DFT (PBEsol) gives AlScLu2O6 in I4/m a lattice constant a of 5.353 angstrom, a c of 7.582 angstrom, a crystal density of 7.916 g/cm^3 and a nearest-neighbor distance averaged over all atoms of 1.964 angstrom.
DFT (PBEsol) predicts that MoLi3F6 in Fm-3m (at p = 15 GPa) has a lattice constant a of 7.454 angstrom, a crystal density of 3.701 g/cm^3 and a nearest-neighbor distance averaged over all atoms of 1.959 angstrom.
Experiment gives PtCr3N (Pm-3m) a = 3.879 Å (experimental column of Table 9.1). DFT (PBE) gives antiperovskite PtCr3N (magnetic moments reversed on every other (111) plane) a lattice constant a of 3.860 angstrom, a crystal density of 10.54 g/cm^3 and a nearest-neighbor distance averaged over all atoms of 2.090 angstrom.
DFT (PBEsol) gives ordered Ga0.25Al0.75N in P3m1 (+1.5% biaxial strain parallel to (0001)) a lattice constant a of 3.177 angstrom, a c of 9.996 angstrom, a crystal density of 3.929 g/cm^3, a nearest-neighbor distance averaged over all atoms of 1.911 angstrom, a min. N–1NN distance of 1.903 angstrom and a distance from N to its farthest first-shell neighbor of 1.971 angstrom.
DFT (PBEsol) gives HfTiGe2 in Amm2 (+1% biaxial strain in the (001) plane) a lattice constant a of 7.535 angstrom, a b-axis lattice constant of 3.837 angstrom, a c of 4.716 angstrom, a crystal density of 9.052 g/cm^3, a nearest-neighbor distance averaged over all atoms of 2.659 angstrom and a min. Ti–1NN distance of 2.627 angstrom.
DFT (PBEsol) predicts that MnPb4S2Te3 in C2/m (+3% biaxial strain parallel to (001)) has a lattice constant a of 13.89 angstrom, a b-axis lattice constant of 6.326 angstrom, a c of 9.585 angstrom, a crystal density of 7.472 g/cm^3, a nearest-neighbor distance averaged over all atoms of 2.795 angstrom and a min. Mn–1NN distance of 2.554 angstrom.
DFT (r2SCAN) predicts that ordered Sn0.25Si0.75O2 in C2/m (+1% biaxial strain parallel to (100)) has a lattice constant a of 8.478 angstrom, a b-axis lattice constant of 5.722 angstrom, a c of 4.390 angstrom, a crystal density of 5.163 g/cm^3, a nearest-neighbor distance averaged over all atoms of 1.811 angstrom and a min. Si–1NN distance of 1.768 angstrom.
DFT (PBEsol) predicts that Al2Cu2Pd2Au3 in P3m1 has a lattice constant a of 4.328 angstrom, a c of 8.226 angstrom, a crystal density of 12.25 g/cm^3, a nearest-neighbor distance averaged over all atoms of 2.577 angstrom, a min. Au–1NN distance of 2.564 angstrom and a distance from Au to its farthest first-shell neighbor of 3.108 angstrom.
PBE+U gives Rb2CuFeF6 in I4/mmm a lattice constant a of 6.358 angstrom and a c of 7.941 angstrom.
DFT (PBE) gives Y3InN4 in R-3m (-1.2% biaxial strain in the (0001) plane) a lattice constant a of 3.416 angstrom, a c of 33.36 angstrom, a crystal density of 6.465 g/cm^3, a nearest-neighbor distance averaged over all atoms of 2.406 angstrom, a min. Y–1NN distance of 2.391 angstrom and a distance from Y to its farthest first-shell neighbor of 2.438 angstrom.
DFT (PBE) predicts that ordered W0.5Mo0.5N in P3m1 (uniaxial [11-20] strain of +1%) has a lattice constant a of 2.938 angstrom, a c of 6.340 angstrom, a crystal density of 10.71 g/cm^3, a nearest-neighbor distance averaged over all atoms of 1.993 angstrom, a min. Mo–1NN distance of 2.002 angstrom and a distance from Mo to its farthest first-shell neighbor of 2.062 angstrom.
In the lab, BaI2 (Pnma) shows a = 8.922, b = 5.304, c = 10.695 Å (quoted from Brackett et al., on the paper's own axes) and a density of 5.1 g/cm³ (298 K). DFT (PBE) gives orthorhombic barium diiodide in Pnma a lattice constant a of 8.971 angstrom, a b-axis lattice constant of 5.429 angstrom, a c of 10.84 angstrom, a crystal density of 4.921 g/cm^3, a nearest-neighbor distance averaged over all atoms of 3.543 angstrom and a min. Ba–1NN distance of 3.526 angstrom.
DFT (r2SCAN) gives Ta3Mo5 in Pmmm a lattice constant a of 3.208 angstrom, a b-axis lattice constant of 4.497 angstrom, a c of 9.130 angstrom, a crystal density of 12.89 g/cm^3, a nearest-neighbor distance averaged over all atoms of 2.753 angstrom and a min. Ta–1NN distance of 2.737 angstrom.
DFT (PBEsol) predicts that ordered Ga0.5Al0.5As in Cm (uniaxial [100] strain of +0.75%) has a lattice constant a of 26.56 angstrom, a b-axis lattice constant of 4.020 angstrom, a c of 6.951 angstrom, a crystal density of 4.431 g/cm^3, a nearest-neighbor distance averaged over all atoms of 2.462 angstrom and a min. Ga–1NN distance of 2.466 angstrom.
DFT (PBEsol) predicts that Mg3CaH8 in Immm (at p = 6 GPa) has a lattice constant a of 6.241 angstrom, a b-axis lattice constant of 6.078 angstrom, a c of 6.362 angstrom, a crystal density of 1.666 g/cm^3, a nearest-neighbor distance averaged over all atoms of 1.885 angstrom and a min. H–1NN distance of 1.826 angstrom.
DFT (PBE) gives Ni6MnGe6 in P6/mmm a lattice constant a of 5.066 angstrom and a c of 7.760 angstrom.
DFT (PBEsol) gives La2MnAlO6 in P4/mmm (at 5 GPa) a lattice constant a of 3.788 angstrom, a c of 7.520 angstrom, a crystal density of 7.012 g/cm^3, a nearest-neighbor distance averaged over all atoms of 2.034 angstrom, a min. Al–1NN distance of 1.845 angstrom and a distance from Al to its farthest first-shell neighbor of 1.894 angstrom.
DFT (PBE) gives Zn2Mn6BN in P4/mmm a lattice constant a of 3.917 angstrom, a c of 7.651 angstrom, a crystal density of 6.864 g/cm^3 and a nearest-neighbor distance averaged over all atoms of 2.079 angstrom.
When PbTiO3 (P4mm) is measured, a = 3.902, c = 4.156 Å (tetragonal perovskite, single crystal, 298 K, neutron diffraction) and the density is 7.97 g/cm³ (tetragonal perovskite). rev-vdW-DF2 predicts that tetragonal lead(II) titanate has a lattice constant a of 3.901 angstrom, a crystal density of 7.861 g/cm^3 and a nearest-neighbor distance averaged over all atoms of 2.013 angstrom.
PBE+D3(BJ) gives GaAl2BN4 in P-6m2 a lattice constant a of 3.046 angstrom, a c of 11.95 angstrom, a crystal density of 3.295 g/cm^3, a nearest-neighbor distance averaged over all atoms of 1.758 angstrom, a min. Al–1NN distance of 1.758 angstrom and a distance from Al to its farthest first-shell neighbor of 1.758 angstrom.
In the lab, unstrained MoN (hexagonal) shows a density of 9.18 g/cm³ (theoretical density). DFT (r2SCAN) gives NiAs-type MoN in P63/mmc (+0.75% biaxial strain in the (11-20) plane) a lattice constant a of 2.866 angstrom, a c of 5.718 angstrom, a crystal density of 9.041 g/cm^3, a nearest-neighbor distance averaged over all atoms of 2.182 angstrom, a min. N–1NN distance of 2.182 angstrom and a distance from N to its farthest first-shell neighbor of 2.184 angstrom.
When unstrained CaFe2O4 (Pnma) is measured, the density is 4.68 g/cm³. DFT (PBEsol) gives CaFe2O4 (monocalcium ferrite) in Cmcm (uniaxial [001] strain of +1%) a lattice constant a of 3.048 angstrom, a b-axis lattice constant of 9.562 angstrom, a c of 9.830 angstrom, a crystal density of 5.002 g/cm^3, a nearest-neighbor distance averaged over all atoms of 1.993 angstrom and a min. O–1NN distance of 1.896 angstrom.
DFT (PBE) predicts that Hf3ZrN4 in I4/mmm (+1.2% biaxial strain in the (110) plane) has a lattice constant a of 4.565 angstrom, a c of 9.216 angstrom, a crystal density of 11.81 g/cm^3, a nearest-neighbor distance averaged over all atoms of 2.277 angstrom, a min. N–1NN distance of 2.268 angstrom and a distance from N to its farthest first-shell neighbor of 2.340 angstrom.
rev-vdW-DF2 predicts that Ga2B2N3As in Pmm2 (at 4 GPa) has a lattice constant a of 3.068 angstrom, a b-axis lattice constant of 6.184 angstrom, a c of 5.383 angstrom, a crystal density of 4.521 g/cm^3, a nearest-neighbor distance averaged over all atoms of 1.710 angstrom and a min. N–1NN distance of 1.477 angstrom.
DFT (PBEsol) gives InGaAlSb3 in P3m1 a lattice constant a of 4.430 angstrom, a c of 10.86 angstrom, a crystal density of 5.192 g/cm^3, a nearest-neighbor distance averaged over all atoms of 2.681 angstrom, a min. Ga–1NN distance of 2.658 angstrom and a distance from Ga to its farthest first-shell neighbor of 2.688 angstrom.
DFT (PBEsol) gives Sn2Ag3Ni3 in Pmm2 (+1% biaxial strain parallel to (010)) a lattice constant a of 4.477 angstrom, a b-axis lattice constant of 5.603 angstrom, a c of 4.897 angstrom, a crystal density of 9.963 g/cm^3, a nearest-neighbor distance averaged over all atoms of 2.704 angstrom and a min. Ni–1NN distance of 2.625 angstrom.
DFT (PBE) predicts that LiHNb2O6 in R3 has a lattice constant a of 4.900 angstrom, a c of 14.40 angstrom, a crystal density of 4.822 g/cm^3 and a nearest-neighbor distance averaged over all atoms of 1.748 angstrom.
As measured, InCu2 (Ni2In type, P63/mmc) at ambient pressure has a = 4.278, c = 5.249 Å. DFT (r2SCAN) predicts that Ni2In-type InCu2 (at p = 2.5 GPa) has a lattice constant a of 4.390 angstrom, a c of 5.257 angstrom, a crystal density of 9.156 g/cm^3, a nearest-neighbor distance averaged over all atoms of 2.566 angstrom, a min. In–1NN distance of 2.535 angstrom and a distance from In to its farthest first-shell neighbor of 2.855 angstrom.
DFT (PBEsol) gives GaIn2N3 in Pm (uniaxial [010] strain of +1.2%) a lattice constant a of 5.896 angstrom, a b-axis lattice constant of 3.439 angstrom, a c of 8.347 angstrom, a crystal density of 6.698 g/cm^3, a nearest-neighbor distance averaged over all atoms of 2.037 angstrom and a min. Ga–1NN distance of 1.957 angstrom.
DFT (PBEsol) gives ordered W0.5Mo0.5O3 in Pmm2 (-1% biaxial strain parallel to (010)) a lattice constant a of 3.732 angstrom, a b-axis lattice constant of 7.524 angstrom, a c of 3.905 angstrom, a crystal density of 5.691 g/cm^3, a nearest-neighbor distance averaged over all atoms of 1.817 angstrom and a min. Mo–1NN distance of 1.722 angstrom.
Experiment gives CuH (P63mc) a = 2.9, c = 4.62 Å (wurtzite (B4)) and a density of 6.39 g/cm³ (wurtzite). DFT (PBEsol) gives CuH (cuprous hydride) in P6_3mc a lattice constant a of 2.828 angstrom, a c of 4.502 angstrom, a crystal density of 6.878 g/cm^3, a nearest-neighbor distance averaged over all atoms of 1.717 angstrom, a min. H–1NN distance of 1.717 angstrom and a distance from H to its farthest first-shell neighbor of 1.720 angstrom.
DFT (PBE) gives MnRuP in Pnma a lattice constant a of 6.078 angstrom, a b-axis lattice constant of 3.738 angstrom and a c of 7.026 angstrom.